Calculated properties

Be2Zn3Se2Te3 (Cm), Bi on the Te site (site 2 of 3), 1 of 9 replaced
functional: PBE0
remark: doubtful
theoretical largest eigenvalue gap in the neighborhood of the Fermi level: 0.971 eV
total spin magnetic moment of the cell: 0.000 μB
highest spin moment of any atom: 0.000 μB

ordered InSe0.5S0.5 (P3m1)
functional: r2SCAN+D3(BJ)-ATM
B0: 27 GPa

InGa3As3Sb (Cm)
functional: TPSS
remark: doubtful: it includes the strain energy of another functional's geometry
formation enthalpy: -0.2 eV per atom

gallium phosphide, (1 1 0) face, film thickness 9.6 Å
functional: rSCAN
ionization energy: 5.7 eV
observed: ionisation energy = 6.01 eV ((110) face)

SnPt2S2Se4 (C2), 2D sheet, 1 monolayer
functional: r2SCAN+D3(BJ)
formation enthalpy: -0.4 eV per atom

InGaAl2Se6 (P1), neutral Se vacancy (site 5 of 6), 30-atom cell, from the pure elements
functional: PBEsol
remark: doubtful
formation enthalpy: 3.5 eV

W2MoSi6 (C222), neutral Mo-on-W antisite, 36-atom cell, from the pure elements
functional: PBEsol
formation enthalpy: -0.6 eV

Mg2Cd2Se3Te (P3m1), (11-20) surface, 11.0 Å film
functional: PET-MAD-S 1.6 (machine-learned potential)
specific surface energy: 0.3 J/m2

hafnium digermanide (Cmcm), neutral native Hf interstitial, Ge-rich case, periodic cell with 30 atoms
functional: PBEsol
remark: doubtful
formation enthalpy: 5.8 eV

ordered K0.5Na0.5H (P4/mmm), (1 1 0) face, film thickness 7.7 Å
functional: HSE06
theoretical direct band gap: 4.017 eV

Janus PtSSe (P3m1), sheet, 1 layer
functional: SevenNet-0 (machine-learned potential)
remark: doubtful: it includes the strain energy of another functional's geometry
formation enthalpy: -0.3 eV per atom

ullmannite-type PdSbS, (0 0 1) face, film thickness 9.4 Å
functional: PBE
mean distance to the closest neighbouring atom: 2.490 Å
film thickness measured between the outermost atomic centers: 7.792 Å
minimum atomic pair distance r_min: 2.450 Å

Nb3Au2, thin film exposing the (001) face, roughly 8 Å in thickness, outermost Au sites occupied by Zn
functional: PBEsol
mean distance to the closest neighbouring atom: 2.781 Å
thickness between the outermost atoms: 5.796 Å
nearest-neighbour separation between a substitutional atom and the host film: 2.775 Å

Sc2Nb2BC (Cm), P on the C site (next to 4 Nb and 2 Sc), 1 of 4 replaced
functional: PBEsol
remark: doubtful: it includes the strain energy of another functional's geometry
energy of substitution: -0.7 eV

ordered Sn0.5Si0.5O2 (Cmmm), biaxially strained by +1.5% in the (001) plane (tetragonal {001})
functional: HSE06@PBE
theoretical largest eigenvalue gap in the neighborhood of the Fermi level: 3.785 eV
theoretical energy separation between the highest filled and lowest empty states: 3.785 eV

Y3Hf3CoHg2 (Amm2)
functional: PBE
near-Fermi-level density of states (DOS, window half-width ≈ 0.4 eV): 1.131 states/eV per atom

orthorhombic barium fluoride (Pnma), (0 0 1) face, film thickness 8.0 Å
functional: HSE03
electron affinity χ: 0.8 eV

orthorhombic TiNiSi (Pnma), Ga substituting for Si, 12.5% Ga
functional: PBEsol
remark: doubtful: the average over energy may be far from the value at the Fermi level itself, and can even change the other way
near-Fermi-level density of states (DOS, window half-width ≈ 0.4 eV): 0.585 states/eV per atom

Sc2PtZn (Fm-3m), (1 1 0) face, film thickness 4.6 Å
functional: PBE
near-Fermi-level density of states (DOS, window half-width ≈ 0.2 eV): 1.112 states/eV per atom

Pt2Co2Cu11Ni (I4/mmm)
functional: EAM (force field)
B0: 153 GPa

ordered Ga0.5Al0.5P (P-4m2), neutral native Ga interstitial, 32-site supercell
functional: PBEsol
maximum atomic displacement in the host lattice: 0.118 Å

SrLi3 (Fm-3m)
functional: PBEsol
density: 1.523 g cm⁻³
mean distance to the closest neighbouring atom: 3.373 Å
a: 7.791 Å
average bond length from Sr to its 8 closest atoms: 3.373 Å
average bond length from Li to its 8 closest atoms: 3.373 Å

SrCu2Sb2 (P4/nmm), (1 1 0) face, film thickness 4.5 Å
functional: r2SCAN+SOC
remark: doubtful: it includes the strain energy of another functional's geometry
specific surface energy: 0.6 J/m2

BeS2 (Cccm), biaxially strained by +4.5% in the (001) plane
functional: PBEsol
a: 5.630 Å
unit-cell edge length b: 7.823 Å

TiMo3CN3 (P3m1), W on the Mo site (site 1 of 3), x_W = 16.7%
functional: revTPSS
near-Fermi-level density of states (DOS, window half-width ≈ 0.4 eV): 0.483 states/eV per atom

InGa2AlP4 (Cm), Ge substituting for Ga (site 2 of 2), 12.5% Ge
functional: r2SCAN
a: 14.60 Å
unit-cell edge length b: 3.922 Å
lattice constant c: 6.841 Å
average bond length at the dopant site (4 nearest neighbors): 2.428 Å
volumetric strain based on volume per atom: 0.401 %

metacinnabar (mercury sulfide), (1 1 0) face, film thickness 12.5 Å
functional: vdW-DF-cx
remark: doubtful: it includes the strain energy of another functional's geometry
specific surface energy: 0.3 J/m2

chalcopyrite magnesium silicon nitride, (1 1 0) face, film thickness 6.5 Å
functional: AM05
ionization energy: 5.2 eV

silver, (1 1 1) face, film thickness 7.2 Å
functional: LDA
workfunction: 4.9 eV
observed: work function = 4.46 eV (single crystal, (111) face)

SrPtAs (P63/mmc), (11-20) surface, 4.3 Å film
functional: PBE
workfunction: 3.5 eV

indium monotelluride (R3m), 2D sheet, 1 monolayer
functional: PBEsol+D3(BJ)
electron effective mass m*: 0.14 m_0

BiSb3SeTe5 (Cm), (0 1 0) face, film thickness 8.5 Å
functional: PBE
electron affinity χ: 4.0 eV